Q: What does r2SCAN+D3(BJ) give for STeW (R3m)?
A: The lattice constant a is 3.347 Å, the lattice constant c is 19.83 Å, the density is 8.895 g/cm³, the mean distance to the nearest neighbour is 2.522 Å, the shortest distance from Te to its first shell of neighbours is 2.709 Å and the longest distance from Te to its first shell of neighbours is 2.709 Å.

In the lab, unstrained HfSe2 (P-3m1) shows a density of 7.46 g/cm³.
Task: estimate the HSE06+D3 result for HfSe2 (hafnium(IV) selenide) (R-3m) ((0001)-plane biaxial strain: +1.5%).
Answer: lattice constant a 3.793 Å, lattice constant c 19.34 Å, density 6.956 g/cm³, mean distance to the nearest neighbour 2.672 Å, shortest distance from Se to its first shell of neighbours 2.672 Å and longest distance from Se to its first shell of neighbours 2.672 Å

In experiments on Al2CO (wurtzite, P63mc), the density is 3.09 g/cm³ (X-ray density).
Task: estimate the r2SCAN result for Al2CO (aluminium monoxycarbide) (R-3m).
Answer: lattice constant a 3.060 Å, lattice constant c 29.22 Å, density 3.447 g/cm³, mean distance to the nearest neighbour 1.948 Å and shortest distance from Al to another atom 1.886 Å

Task: estimate the rVV10 result for Hf3S4Te2 (C2/m) ((100)-plane biaxial strain: -1%).
Answer: lattice constant a 15.36 Å, lattice constant b 3.702 Å, lattice constant c 8.817 Å, density 6.379 g/cm³, mean distance to the nearest neighbour 2.615 Å and shortest distance from Hf to its first shell of neighbours 2.514 Å

Q: What does r2SCAN+D3(BJ) give for Ti2AsS2 (C2/m)?
A: The lattice constant a is 6.046 Å, the lattice constant b is 3.494 Å, the lattice constant c is 8.939 Å, the density is 4.238 g/cm³, the mean distance to the nearest neighbour is 2.442 Å and the mean distance from As to its 6 nearest neighbours is 2.573 Å.

Task: estimate the r2SCAN result for F6NiSc (R-3) (at 6 GPa).
Answer: lattice constant a 4.784 Å, lattice constant c 13.54 Å, density 4.041 g/cm³, mean distance to the nearest neighbour 1.894 Å, shortest distance from Sc to its first shell of neighbours 2.004 Å and longest distance from Sc to its first shell of neighbours 2.004 Å

Task: estimate the r2SCAN result for Ca2InZn2 (Immm).
Answer: lattice constant a 4.549 Å, lattice constant b 5.647 Å, lattice constant c 9.401 Å, density 4.479 g/cm³ and mean distance to the nearest neighbour 2.839 Å

Q: What does r2SCAN give for GePbSi2Sn4 (Cm) ((001)-plane biaxial strain: +1.5%)?
A: The lattice constant a is 14.77 Å, the lattice constant b is 4.423 Å, the lattice constant c is 7.594 Å, the density is 5.521 g/cm³, the mean distance to the nearest neighbour is 2.613 Å and the shortest distance from Si to its first shell of neighbours is 2.439 Å.

As measured, unstrained AlSCl (orthorhombic) has a density of 1.87 g/cm³.
Q: What does HSE06+D3 give for AlSCl (P3m1) (+1% uniaxial strain along [1-100])?
A: The lattice constant a is 3.649 Å, the lattice constant c is 6.311 Å, the density is 2.171 g/cm³, the mean distance to the nearest neighbour is 2.151 Å, the shortest distance from Cl to its first shell of neighbours is 2.076 Å and the longest distance from Cl to its first shell of neighbours is 2.076 Å.

Q: What does r2SCAN give for ordered Si1.5Ge0.5C (Imm2)?
A: The lattice constant a is 3.242 Å, the lattice constant b is 10.11 Å, the lattice constant c is 4.808 Å, the density is 3.812 g/cm³ and the mean distance to the nearest neighbour is 1.985 Å.

Task: estimate the r2SCAN result for C3SSe2Y6 (C2/m) ((001)-plane biaxial strain: +1.5%).
Answer: lattice constant a 6.601 Å, lattice constant b 11.43 Å, lattice constant c 6.808 Å, density 5.187 g/cm³, mean distance to the nearest neighbour 2.639 Å and shortest distance from Se to its first shell of neighbours 2.913 Å

Q: What does r2SCAN give for ordered Al0.5Ga0.5VO4 (C2/m)?
A: The lattice constant a is 8.128 Å, the lattice constant b is 5.535 Å, the lattice constant c is 5.925 Å, the density is 4.069 g/cm³, the mean distance to the nearest neighbour is 1.741 Å and the β of the conventional cell is 90.08 °.

When YCuO2 (P63/mmc) is measured, a = 3.522, c = 11.42 Å (powder).
Q: What does r2SCAN give for 2H-YCuO2 (P63/mmc)?
A: The lattice constant a is 3.531 Å, the lattice constant c is 11.37 Å, the density is 4.991 g/cm³, the mean distance to the nearest neighbour is 1.933 Å, the shortest distance from Y to its first shell of neighbours is 2.282 Å and the longest distance from Y to its first shell of neighbours is 2.282 Å.

Q: What does r2SCAN give for ordered Ge0.7Si0.3 (Imm2)?
A: The lattice constant a is 3.957 Å, the lattice constant b is 3.957 Å, the lattice constant c is 27.96 Å, the density is 4.494 g/cm³ and the mean distance to the nearest neighbour is 2.414 Å.

Task: estimate the PBEsol result for Fe2InMn (Fm-3m).
Answer: lattice constant a 5.880 Å, density 9.197 g/cm³ and mean distance to the nearest neighbour 2.546 Å

Q: What does r2SCAN give for Al3O6Y (R3) ([0001] axis strained uniaxially by +1.5%)?
A: The lattice constant a is 5.009 Å, the lattice constant c is 13.39 Å, the density is 4.554 g/cm³, the mean distance to the nearest neighbour is 1.906 Å, the shortest distance from Al to its first shell of neighbours is 1.853 Å and the longest distance from Al to its first shell of neighbours is 1.993 Å.

Q: What does r2SCAN give for Cd3Zn3S2Te4 (P3m1)?
A: The lattice constant a is 4.305 Å, the lattice constant c is 21.38 Å, the density is 5.362 g/cm³ and the mean distance to the nearest neighbour is 2.581 Å.

Q: What does r2SCAN+rVV10 give for PbSSeZn (P63mc) (at 3 GPa)?
A: The lattice constant a is 3.838 Å, the lattice constant c is 14.89 Å, the density is 6.704 g/cm³, the mean distance to the nearest neighbour is 2.474 Å, the shortest distance from S to its first shell of neighbours is 2.331 Å and the longest distance from S to its first shell of neighbours is 2.331 Å.

Task: estimate the HSE06 result for ordered Ba0.25Ca0.75Se (P63/mmc).
Answer: lattice constant a 4.294 Å, lattice constant c 28.52 Å, density 4.182 g/cm³ and mean distance to the nearest neighbour 3.026 Å

Q: What does r2SCAN give for CuHfRhSi2 (I-4m2)?
A: The lattice constant a is 3.746 Å, the lattice constant c is 10.34 Å, the density is 9.183 g/cm³ and the mean distance to the nearest neighbour is 2.436 Å.

Task: estimate the r2SCAN result for ordered Sc0.25Ga0.5Al0.25N (P-4m2) ((110)-plane biaxial strain: -1%).
Answer: lattice constant a 3.233 Å, lattice constant c 9.034 Å, density 4.703 g/cm³, mean distance to the nearest neighbour 1.953 Å, shortest distance from N to its first shell of neighbours 1.901 Å and longest distance from N to its first shell of neighbours 2.066 Å

Measurements on unstrained ZrGeO4 (scheelite type, I41/a) find a = 4.87, c = 10.57 Å.
Task: estimate the HSE06 result for scheelite zirconium orthogermanate ((001)-plane biaxial strain: +0.75%).
Answer: lattice constant a 4.898 Å, lattice constant c 10.49 Å, density 6.015 g/cm³, mean distance to the nearest neighbour 1.837 Å, shortest distance from O to its first shell of neighbours 1.773 Å and longest distance from O to its first shell of neighbours 1.773 Å

As measured, CdSO4 (Pmn21) has a = 6.558, b = 4.698, c = 4.719 Å (diffraction, on the paper's own axes) and a density of 4.691 g/cm³ (orthorhombic).
Q: What does r2SCAN give for α-anhydrous cadmium sulfate?
A: The lattice constant a is 6.595 Å, the lattice constant b is 4.705 Å, the lattice constant c is 4.734 Å, the density is 4.713 g/cm³ and the mean distance to the nearest neighbour is 1.604 Å.

Q: What does PBEsol give for Au4Cr (C2/m) ((001)-plane biaxial strain: +1.5%)?
A: The lattice constant a is 9.201 Å, the lattice constant b is 4.037 Å, the lattice constant c is 6.408 Å, the density is 16.76 g/cm³, the mean distance to the nearest neighbour is 2.827 Å and the shortest distance from Cr to its first shell of neighbours is 2.831 Å.

Q: What does r2SCAN give for ordered Ge0.125Si0.875 (Amm2)?
A: The lattice constant a is 3.865 Å, the lattice constant b is 7.728 Å, the lattice constant c is 10.93 Å, the density is 2.739 g/cm³ and the mean distance to the nearest neighbour is 2.358 Å.

Task: estimate the r2SCAN result for AgCuGeS2Te (Cm) ((010)-plane biaxial strain: -1.5%).
Answer: lattice constant a 12.79 Å, lattice constant b 4.065 Å, lattice constant c 5.750 Å, density 5.355 g/cm³, mean distance to the nearest neighbour 2.346 Å and shortest distance from Ge to its first shell of neighbours 2.201 Å

Q: What does r2SCAN give for GeSSn2Te2 (P3m1) (at 8 GPa)?
A: The lattice constant a is 4.115 Å, the lattice constant c is 10.05 Å, the density is 6.729 g/cm³, the mean distance to the nearest neighbour is 2.830 Å, the shortest distance from S to its first shell of neighbours is 2.722 Å and the longest distance from S to its first shell of neighbours is 2.787 Å.

As measured, HfSiO4 (zircon-type tetragonal, I41/amd) has a = 6.571, c = 5.972 Å (ceramic, 300 K, X-ray diffraction). As measured, unstrained HfSiO4 (zircon type (hafnon), I41/amd) has a density of 6.95 g/cm³ (synthetic).
Task: estimate the HSE06 result for HfSiO4 (hafnium(IV) silicate) (I41/amd) ([001] axis strained uniaxially by +0.5%).
Answer: lattice constant a 6.581 Å, lattice constant c 5.989 Å, density 6.928 g/cm³, mean distance to the nearest neighbour 1.706 Å, shortest distance from Si to its first shell of neighbours 1.623 Å and longest distance from Si to its first shell of neighbours 1.623 Å

Task: estimate the HSE06 result for ordered Mg0.5Zn0.5Te (I-42d).
Answer: lattice constant a 6.324 Å, lattice constant c 12.54 Å, density 4.567 g/cm³, mean distance to the nearest neighbour 2.702 Å, shortest distance from Zn to its first shell of neighbours 2.671 Å and longest distance from Zn to its first shell of neighbours 2.671 Å

In experiments on TiO (P-62m), a = 4.994, c = 2.877 Å (single crystal, X-ray diffraction). In experiments on TiO (phase not stated), the density is 4.95 g/cm³ (cubic).
Q: What does r2SCAN give for TiO (P-62m)?
A: The lattice constant a is 4.979 Å, the lattice constant c is 2.867 Å, the density is 5.169 g/cm³ and the mean distance to the nearest neighbour is 2.008 Å.

Q: What does r2SCAN give for Al2B3N5 (R3m)?
A: The lattice constant a is 2.788 Å, the lattice constant c is 34.22 Å, the density is 3.383 g/cm³, the mean distance to the nearest neighbour is 1.620 Å, the shortest distance from B to its first shell of neighbours is 1.519 Å and the longest distance from B to its first shell of neighbours is 1.696 Å.

Task: estimate the r2SCAN result for Mo3Pt (P2/m).
Answer: lattice constant a 2.680 Å, lattice constant b 4.196 Å, lattice constant c 5.579 Å, density 12.92 g/cm³, mean distance to the nearest neighbour 2.666 Å and mean distance from Mo to its 12 nearest neighbours 2.822 Å